PET-MAD-S 1.6 (machine-learned potential) predicts that trigonal Mg2Hg4S3Se3 [P3m1, trigonal] has an atomic volume of 27 Å³ per atom. SevenNet-0 (machine-learned potential) gives Ge5Si3 [Cm] (-3% uniaxial strain along [010]) an atomic volume of 22 Å³ per atom. BLYP gives tetragonal Zr2HfO6 [I4/mmm, tetragonal] (at 3 GPa) an atomic volume of 11 Å³ per atom. SevenNet-l3i5+D3(BJ) (machine-learned potential) predicts that monoclinic ordered Mg0.25Cd0.75S0.5Se0.5 [Cm, monoclinic] has an atomic volume of 26 Å³ per atom. r2SCAN gives tetragonal CsHg4As3 [P4/mmm, tetragonal] an atomic volume of 29 Å³ per atom. Experiment gives Ca3AuN (Pm-3m) a volume of 22.42 Å³/atom (diffraction). PBEsol+D3(BJ) gives Ca3AuN [Pm-3m] an atomic volume of 21 Å³ per atom. When TiO2 (P42/mnm) is measured, the volume is 10.41 Å³/atom (diffraction). PET-OMAD-S (machine-learned potential) gives orthorhombic TiO2 [Pnma, orthorhombic] an atomic volume of 16 Å³ per atom. PBE+D3(BJ) predicts that trigonal PbZnI4 [P3m1, trigonal] (-2.4% biaxial strain in the (0001) plane) has an atomic volume of 35 Å³ per atom. r2SCAN gives trigonal GaSc2B3Sb6 [P3m1, trigonal] an atomic volume of 23 Å³ per atom. PBE predicts that ZnSnCSe [I212121] (-1.5% uniaxial strain along [010]) has an atomic volume of 20 Å³ per atom. PET-MAD-S 1.6 (machine-learned potential) predicts that cubic SrMoO3 [Pm-3m, cubic] has an atomic volume of 13 Å³ per atom. Measurements on unstrained RhTe2 (Pa-3) find a volume of 22.27 Å³/atom (diffraction). PBEsol predicts that orthorhombic RhTe2 [Pnnm, orthorhombic] (+0.5% uniaxial strain along [010]) has an atomic volume of 23 Å³ per atom. In the lab, Mo (Im-3m) shows a volume of 15.59 Å³/atom (diffraction). RPBE predicts that cubic Mo [Im-3m, cubic] has an atomic volume of 16 Å³ per atom. SevenNet-l3i5+D3(BJ) (machine-learned potential) gives ScIn2AlO6 [R3] (R3 order with 46% unlike pairs) an atomic volume of 11 Å³ per atom. Experiment gives unstrained Co3O4 (Fd-3m) a volume of 9.37 Å³/atom (diffraction). CHGNet 0.3.0 (machine-learned potential) predicts that spinel Co3O4 (+1.5% biaxial strain in the (001) plane) has an atomic volume of 10 Å³ per atom. PBEsol gives tetragonal CsKMgSe2 [P-4m2, tetragonal] an atomic volume of 33 Å³ per atom.